1. ordered Zr0.25Ti0.75Si [Pm]: DFT-PBE formation energy -0.79 eV per atom
2. SrAg2BiP [I4mm]: DFT-PBEsol formation energy -0.36 eV per atom
3. ordered AlAs0.5Sb0.5 [P3m1]: DFT-PBEsol formation energy -0.23 eV per atom
4. Pb2TiRuO6 [P4/mmm]: RPBE (remark: doubtful: it includes the strain energy of another functional's geometry) formation energy -1.42 eV per atom
5. In2CuSn [P4/mmm]: PET-OMat-S (machine-learned potential) formation energy 0.08 eV per atom
6. Sc2Ru2AsP [P-6]: r2SCAN+rVV10 (remark: doubtful: it includes the strain energy of another functional's geometry) formation energy -1.15 eV per atom
7. SnZrS2Te2 [P-6m2]: DFT (LDA) formation energy -0.49 eV per atom
8. trigonal magnesium bismuthide: DFT-PBEsol formation energy -0.24 eV per atom; vs lab value: formation enthalpy -150 kJ/mol (298 K, thermochemical tables)
9. ordered WS1.25Se0.75 [Pm], Pm ordering, 18% unlike pairs: PBE+D3(BJ) formation energy -0.81 eV per atom
10. Sr2CaTi3O9 [Cmmm]: DFT-PBE (remark: doubtful: it includes the strain energy of another functional's geometry) formation energy -3.07 eV per atom
11. NaAg3Li4S4 [P-43m]: PET-OMAD-S+D3(BJ) (machine-learned potential) formation energy -0.86 eV per atom
12. PtCoB2 [P21/m]: SCAN (remark: doubtful: it includes the strain energy of another functional's geometry) formation energy -0.10 eV per atom
13. Sb2Se2Te [R-3m]: PBE+D3(BJ) formation energy -0.20 eV per atom
14. Sr3Nb2SnO9 [P4/mmm]: DFT-PBEsol formation energy -2.74 eV per atom
15. PbGe3 [P-4m2]: DFT-PBEsol formation energy 0.19 eV per atom
16. Sc2GaAl2Sb5 [Imm2]: DFT-r2SCAN (remark: doubtful: it includes the strain energy of another functional's geometry) formation energy -0.39 eV per atom